trigonal ZnBAsO5 (P3_121, #152) by r2SCAN -> ΔEf -1.73 eV atom⁻¹
monoclinic Ga3In2P4As (Cm, #8), uniaxial strain ε = +1% along [100] by r2SCAN -> theoretical energy gap 1.17 eV
Ag2CaSiSSe3 (Cm) by LDA -> effective mass of electrons 0.18 mₑ
tetragonal Al5Ti4Cu (P4/mmm, #123) by PET-MAD-S 1.6 (machine-learned potential) -> G_VRH 69.07 GPa, Hill-averaged Young's modulus 172.7 GPa, elastic tensor component C11 209.0 GPa, elastic tensor component C12 45.86 GPa, elastic tensor component C13 92.59 GPa, elastic tensor component C33 155.9 GPa
rhombohedral CuCo3Nb2 (R-3m, #166), -2% (10-10) biaxial strain by SevenNet-0 (machine-learned potential) -> elastic strain energy 9.368 meV atom⁻¹, mean in-plane stress σ∥ (positive = tensile) -5.904 GPa
rhombohedral Al3Pd4Hf (R-3m, #166) by PBEsol+SOC -> density of states N(E) averaged over approximately EF ± 0.2 eV 0.475 states/eV per atom
tetragonal PtLiBa (P4/nmm, #129) by BLYP (remark: doubtful) -> density of states N(E) averaged over approximately EF ± 0.2 eV 0.508 states/eV per atom
monoclinic Al3Ag7 (C2/m, #12), sheared by +2.25% between the [001] and [010] axes by r2SCAN (remark: doubtful) -> density of states N(E) averaged over approximately EF ± 0.2 eV 0.230 states/eV per atom
HgMg4O5 (I4/mmm) by r2SCAN -> density of states N(E) averaged over approximately EF ± 0.2 eV 0.039 states/eV per atom
Gd2Ti2O7 (C2/m) by CHGNet 0.3.0 (machine-learned potential) -> lowest ω_opt(Γ) (< 0 if imaginary) 68.88 cm⁻¹
tetragonal HfK2Br5I (I4mm, #107), same cell size and shape as Tl2HfBr5I by rev-vdW-DF2 -> theoretical energy gap 2.59 eV
monoclinic PbSr2B3P3O15 (C2, #5), uniaxial strain ε = +3% along [100] by PBEsol (remark: doubtful) -> hole effective mass mh* harmonically averaged over directions 1.609 mₑ
Mo2IrCo5 (Amm2), +1.5% shear strain between [010] and [100] by r2SCAN -> density of states N(E) averaged over approximately EF ± 0.2 eV 0.577 states/eV per atom, spin polarization P close to the Fermi level 17.06 %, highest spin magnetic moment among all atomic sites 1.144 μB, elastic strain energy 0.932 meV atom⁻¹, τ 1.641 GPa
monoclinic Ni2Pd2TiHf2Sb4 (Pm, #6), at 16 GPa by r2SCAN -> a 6.464 Å, b-axis lattice constant 3.940 Å, unit-cell edge length c 7.425 Å, density 10.73 g/cm3, mean nearest-neighbour distance 2.521 Å, smallest first-neighbour distance of antimony 2.433 Å
rhombohedral Au4W (R-3m, #166) by r2SCAN -> density 18.89 g/cm3, mean nearest-neighbour distance 2.847 Å, a 2.870 Å, unit-cell edge length c 35.91 Å, avg. NN distance at the Au site (12 neighbors) 2.901 Å
6R-TaSe2 (R3m) by LDA -> density of states N(E) averaged over approximately EF ± 0.2 eV 0.642 states/eV per atom
cubic MoMgF6 (Fm-3m, #225) by MACE-MPA-0 (machine-learned potential) -> volume per atom 16.3 Å³ per atom
CO2 (Pnma), at 4 GPa by PET-MAD-S 1.6+D3(BJ) (machine-learned potential) (remark: without LO-TO splitting) -> ω_max(Γ) 2366 cm⁻¹ [experiment: CO2 (alpha-CO2 (cubic), Pa-3): highest zone-centre phonon 2344 cm⁻¹ (film, 65 K, infrared transmission spectroscopy)]
FeZn2Al6 (P-62m) by HSE06 -> theoretical energy gap 0.00 eV
triclinic C14H14NiO16 (P-1, #2) by rVV10 -> effective mass of electrons 2.69 mₑ
trigonal VTiHfTe6 (P3m1, #156), -1.6% (0001) biaxial strain by rev-vdW-DF2 -> net spin moment 0.13 μB per atom
tetragonal HgGeBi2 (I-42d, #122), uniaxial strain ε = +0.8% along [110] by mBEEF -> density of states N(E) averaged over approximately EF ± 0.2 eV 0.177 states/eV per atom
monoclinic Ga2CaSr2As4 (C2/m, #12) by HSE12s -> theoretical direct band gap 0.440 eV
orthorhombic cadmium zirconate (Pnma, #62) by MACE-MPA-0 (machine-learned potential) -> volume per atom 13.2 Å³ per atom